{"compound": "Na2Nb4O11", "space_group": "P1", "method": "r2SCAN", "net spin moment [μB/atom]": 0.00}
{"compound": "UON", "space_group": "F-43m", "method": "r2SCAN", "net spin moment [μB/atom]": 0.33}
{"compound": "EuMgPBr", "space_group": "R-3m, No. 166", "method": "r2SCAN+rVV10", "remark": "the magnetic order is undecided", "net spin moment [μB/atom]": 1.75}
{"compound": "Cs2NaCo(CN)6", "space_group": "Fm-3m, No. 225", "method": "r2SCAN+rVV10", "net spin moment [μB/atom]": 0.00}
{"compound": "Sc3V2F15", "space_group": "Amm2, No. 38", "method": "r2SCAN+U", "net spin moment [μB/atom]": 0.00}
{"compound": "NaZnAuS2", "space_group": "Pccm, No. 49", "method": "r2SCAN+rVV10", "net spin moment [μB/atom]": 0.00}
{"compound": "CaIn2S4", "space_group": "P3m1, No. 156", "method": "r2SCAN", "net spin moment [μB/atom]": 0.00}
{"compound": "NaEr(SO4)2", "space_group": "P2_1/m, No. 11", "method": "r2SCAN0", "remark": "4f moments left out", "net spin moment [μB/atom]": 0.00}
{"compound": "Sn4As3", "space_group": "R-3m, No. 166", "method": "r2SCAN+rVV10", "net spin moment [μB/atom]": 0.00}
{"compound": "TcI2Cl2", "space_group": "P2/c", "method": "r2SCAN+rVV10", "net spin moment [μB/atom]": 0.00}
{"compound": "Ba2BiVO6", "space_group": "Cmc2_1, No. 36", "method": "r2SCAN", "net spin moment [μB/atom]": 0.00}
{"compound": "Cu3CoO6", "space_group": "R3, No. 146", "method": "r2SCAN+U", "net spin moment [μB/atom]": 0.20}
{"compound": "LuOF", "space_group": "R-3m, No. 166", "method": "r2SCAN+rVV10", "net spin moment [μB/atom]": 0.00}
{"compound": "TlBa2NbO6", "space_group": "C2/m", "method": "HSE06", "net spin moment [μB/atom]": 0.00}
{"compound": "epsilon-Fe2O3", "method": "HSE06", "net spin moment [μB/atom]": 0.00, "measured": "Fe2O3 (Pna21): saturation moment per atom = 0.09378 μB (nanostructure, 5 K, SQUID magnetometry)"}
{"compound": "LaCu2O4", "space_group": "C2/c", "method": "PBE", "net spin moment [μB/atom]": 0.00}
{"compound": "perovskite BaZrS3", "space_group": "Pnma", "method": "r2SCAN", "net spin moment [μB/atom]": 0.00}
{"compound": "DyZnSb2", "space_group": "P4/nmm, No. 129", "method": "r2SCAN", "remark": "4f moments left out", "net spin moment [μB/atom]": 0.00}
{"compound": "BeMoO4", "space_group": "F-43m, No. 216", "method": "r2SCAN", "net spin moment [μB/atom]": 0.00}
{"compound": "Li2Y2MoO5", "space_group": "C2/c, No. 15", "method": "r2SCAN+U", "net spin moment [μB/atom]": 0.00}
{"compound": "Sb2TeSe2", "space_group": "R-3m, No. 166", "method": "r2SCAN+D4", "net spin moment [μB/atom]": 0.00}
{"compound": "KLa2FeO4", "space_group": "P-6m2, No. 187", "method": "r2SCAN+U", "net spin moment [μB/atom]": 0.00}
{"compound": "Cu3VS4", "space_group": "I-42m", "method": "r2SCAN+rVV10", "net spin moment [μB/atom]": 0.00}
{"compound": "Mn5Br12", "space_group": "P1, No. 1", "method": "r2SCAN+U+rVV10", "remark": "the magnetic order is undecided", "net spin moment [μB/atom]": 1.35}
{"compound": "ZnIn2Se4", "space_group": "I-4", "method": "HSEsol", "net spin moment [μB/atom]": 0.00}
{"compound": "K4Fe3F12", "space_group": "R-3m", "method": "PBE", "net spin moment [μB/atom]": 0.00, "measured": "net moment = 0.285 μB/atom (at 10 K, by magnetisation and neutron diffraction, on a powder)"}
{"compound": "Nb3Si", "space_group": "I-42m, No. 121", "method": "r2SCAN", "net spin moment [μB/atom]": 0.00}
{"compound": "ScZrFe4", "space_group": "F-43m", "method": "r2SCAN", "net spin moment [μB/atom]": 1.16}
{"compound": "Hf4CuSi4", "space_group": "C2/m, No. 12", "method": "PBE", "net spin moment [μB/atom]": 0.00}
{"compound": "FeOCl", "space_group": "P4_2/m, No. 84", "method": "r2SCAN+rVV10", "net spin moment [μB/atom]": 0.00}
{"compound": "Ti3V3Ge2B", "space_group": "P-62m, No. 189", "method": "r2SCAN", "net spin moment [μB/atom]": 0.00}
{"compound": "BaTiWO6", "space_group": "P312", "method": "r2SCAN", "net spin moment [μB/atom]": 0.00}